First-principles data

crystal, space group, case, theory, remark, result, experiment
W5S6Se4, Cm, "-2.4% biaxial strain in the (001) plane, other dimensions held", PBE+D3(BJ), doubtful, mean electron effective mass 0.46 m_e, -
Sn5Se2Te3, R-3m, +1.2% uniaxial strain along [0001], r²SCAN, -, lattice constant a 4.391 Å; lattice constant c 54.45 Å; density 6.214 g/cm³; mean distance to the nearest neighbour 3.104 Å; shortest distance from Te to its first shell of neighbours 3.169 Å; longest distance from Te to its first shell of neighbours 3.176 Å, -
TaWGe2, P4/mmm, -, MACE-MPA-0 (machine-learned potential), -, formation energy 0.48 eV/atom, -
La2PdCoSi4, Amm2, -, PET-OMat-S (machine-learned potential), -, volume 19.0 Å³/atom, -
NbNO, I41md, at 4 GPa, GGA-PBE, -, mean electron effective mass 0.37 m_e, -
ω-Ti, -, -, PET-OMAD-S (machine-learned potential), -, bulk modulus 102 GPa, "bulk modulus 111 GPa (polycrystal, resonant ultrasound)"
Nb2MnCoSb2, R3m, uniaxial strain ε = +3% along [11-20], GGA-PBE, -, volume 18.0 Å³/atom, -
Li2Mn2B2O7, P2_1/m, -, PBE+U, -, volume 10.4 Å³/atom, -